First-principles data

β-Sn3N4 (P63/m) was studied in PET-OMat-S (machine-learned potential), where its atomic volume equals 17 A^3/atom.
Within DFT-PBEsol, Co2GeSi (Pmn21) is found to have an electron spin polarization in an energy window around EF of -22.98 % and a highest spin moment of any atom of 0.289 Bohr magnetons.
SnSe (P42/mmc) was studied in DFT-PBEsol, where its density of states N(E) averaged over approximately EF ± 0.2 eV equals 0.553 states/eV per atom, its Fermi-surface average of vF equals 5.751 10⁵ m/s, its elastic stiffness constant C11 equals 43.58 GPa, its elastic stiffness constant C12 equals 15.92 GPa, its elastic stiffness constant C13 equals 32.48 GPa and its elastic stiffness constant C33 equals 142.0 GPa.
Zn2SnSiO6 (R3) (-2.4% biaxial strain in the (0001) plane) was studied in DFT-r2SCAN, where its calculated band gap equals 3.4 eV.
Within DFT-r2SCAN, NbLa3O7 (Cmcm) (-3.6% biaxial strain in the (001) plane, other dimensions held) is found to have a mean nearest-neighbour (NN) spacing of 2.116 Å, a minimum first-shell distance around Nb of 1.960 Å and a largest Nb–ligand distance in the first coordination shell of 2.009 Å.
Within vdW-DF-cx, YSc6InN8 (Cmmm) (+1.5% biaxial strain in the (001) plane) is found to have an orientationally averaged effective hole mass (harmonic average) of 0.376 m_0, an E_strained − E_unstrained of 7.203 meV per atom and an average of the two in-plane principal stresses (tension taken as positive) of 6.292 GPa.
Within DFT-r2SCAN, a freestanding sheet of TiHfSe4 is found to have an ionization energy of 5.4 eV.
GeSiN2O (Cm) (+1.5% uniaxial strain along [100]) was studied in DFT-PBEsol, where its atomic volume equals 13 A^3/atom.
Within SevenNet-l3i5 (machine-learned potential), VGeSi (Fdd2) is found to have a lowest zone-centre optic mode frequency (negative when imaginary) of 129.4 cm-1.
FeCoNi2 (Pmmm) (-3% biaxial strain in the (001) plane) was studied in SevenNet-l3i5 (machine-learned potential), where its atomic volume equals 11 A^3/atom.
Within PBE+rVV10L, TaMoIn6 (P4/mmm) (remark: doubtful: it includes the strain energy of another functional's geometry) is found to have a formation energy per atom of 0.3 eV per atom.
TiRuSr2O6 (P4/mmm) (+1.6% biaxial strain in the (001) plane) was studied in DFT-PBE, where its a equals 3.994 Å, its lattice parameter c equals 7.871 Å, its D_calc equals 5.556 g/cm³, its mean nearest-neighbour (NN) spacing equals 2.134 Å, its minimum first-shell distance around Sr equals 2.777 Å and its largest Sr–ligand distance in the first coordination shell equals 2.831 Å.
AlGa3N2As2 (P3m1) (on the lattice of Ga3AlN2P2) was studied in DFT-PBEsol, where its density of states N(E) averaged over approximately EF ± 0.2 eV equals 0.116 states/eV per atom.
Al3Mg (Cmmm) (+1.5% biaxial strain in the (001) plane) was studied in PBE+D4, where its atomic volume equals 18 A^3/atom.
Within DFT-r2SCAN, NbTi2N3 (Immm) (+1.5% biaxial strain in the (001) plane) is found to have a largest Nb–ligand distance in the first coordination shell of 2.202 Å and a relative change in the (001) interplanar spacing of -1.063 %.
Within DFT-r2SCAN, CoAg2Al3 (P3m1) (no spin) is found to have a density of states N(E) averaged over approximately EF ± 0.4 eV of 0.537 states/eV per atom.
Ga2Fe3Mo3C2 (P-4m2) was studied in DFT-PBE, where its density of states N(E) averaged over approximately EF ± 0.2 eV equals 0.818 states/eV per atom, its electron spin polarization in an energy window around EF equals -27.81 % and its highest spin moment of any atom equals 1.771 Bohr magnetons.
Y2CoGe2O8 (P1) was studied in PBE+U, where its total magnetic moment per atom equals 0.0 μB per atom.
Pt2Fe3Re3 (Amm2) was studied in LAK (remark: doubtful: it includes the strain energy of another functional's geometry), where its formation energy per atom equals 0.1 eV per atom.
LuScO3 (R-3c) was studied in DFT-PBEsol, where its formation energy per atom equals -3.5 eV per atom.
Within SevenNet-l3i5+D3(BJ) (machine-learned potential), PbSi5N8 (R-3m) (remark: without LO-TO splitting) is found to have an ω_max(Γ) of 905 cm-1.
Within DFT (LDA), NbPt2Ta3 (Pmc21) is found to have a D_calc of 16.97 g/cm³, a mean nearest-neighbour (NN) spacing of 2.656 Å, an a of 4.583 Å, a unit-cell parameter b of 8.022 Å, a lattice parameter c of 5.462 Å and a mean distance between the Ta site and its first-shell neighbors of 2.801 Å.
Within DFT-PBEsol, a freestanding sheet of Ni2CdBr6 (-1% uniaxial strain in its plane, at right angles to a shortest lattice vector) is found to have an ionization energy of 6.0 eV.
Within DFT-PBEsol, Sn2NiCu5 (Pm) (-0.8% uniaxial strain along [001]) is found to have an a of 4.695 Å, a unit-cell parameter b of 4.293 Å, a lattice parameter c of 5.360 Å, a D_calc of 9.437 g/cm³, a mean nearest-neighbour (NN) spacing of 2.576 Å and a minimum first-shell distance around Cu of 2.543 Å.
Within DFT-PBE, CdMgS2 (R3m) (+1.5% biaxial strain in the (10-10) plane) is found to have an E_strained − E_unstrained of 2.846 meV per atom and an average of the two in-plane principal stresses (tension taken as positive) of 1.195 GPa.
GaScSi2O7 (C2) was studied in DFT-PBEsol, where its a equals 6.330 Å, its unit-cell parameter b equals 8.307 Å, its lattice parameter c equals 4.655 Å, its D_calc equals 3.924 g/cm³, its mean nearest-neighbour (NN) spacing equals 1.706 Å and its β (conventional cell) equals 102.0 degrees.
Within DFT-PBE, wurtzite AlSb (P63mc) (-1% biaxial strain in the (10-10) plane) (remark: without LO-TO splitting) is found to have an ω_max(Γ) of 317 cm-1. Experiment gives unstrained AlSb (F-43m) a highest zone-centre phonon of 319 cm⁻¹ (infrared reststrahlen reflectivity).
B1 ZnO (+0.5% biaxial strain in the (001) plane) was studied in GW (G0W0 from PBE), where its calculated lowest direct band-gap energy E_dir equals 3.335 eV. Experiment gives unstrained ZnO (P63mc) a band gap of 3.37 eV (powder, 10 K, photoluminescence).
Within PET-OMat-S (machine-learned potential), ZnK4P2 (R-3m) (+4.5% biaxial strain in the (0001) plane) is found to have an E_strained − E_unstrained of 14.39 meV per atom and an average of the two in-plane principal stresses (tension taken as positive) of 1.339 GPa.
BiCuBr2I2 (P2/m) (at 4.5 GPa) was studied in PET-OMAD-S+D3(BJ) (machine-learned potential), where its atomic volume equals 26 A^3/atom.
Within DFT-PBEsol, AlGaSc2S6 (R3) is found to have an a of 6.293 Å, a lattice parameter c of 16.78 Å, a D_calc of 3.281 g/cm³, a mean nearest-neighbour (NN) spacing of 2.409 Å, a minimum first-shell distance around Ga of 2.381 Å and a largest Ga–ligand distance in the first coordination shell of 2.625 Å.
SnHfO4 (P21/m) (+1% biaxial strain in the (010) plane) was studied in DFT-PBEsol, where its a equals 5.491 Å, its unit-cell parameter b equals 3.419 Å, its lattice parameter c equals 7.604 Å, its D_calc equals 8.568 g/cm³, its mean nearest-neighbour (NN) spacing equals 2.038 Å and its minimum first-shell distance around Hf equals 2.006 Å.